First-principles data

Task: estimate the DFT (LDA) result for hcp Hf (P63/mmc).
Answer: mean atomic volume 20.9 Å³/atom
In the lab, Hf (P63/mmc) shows a volume of 22.38 Å³/atom (diffraction).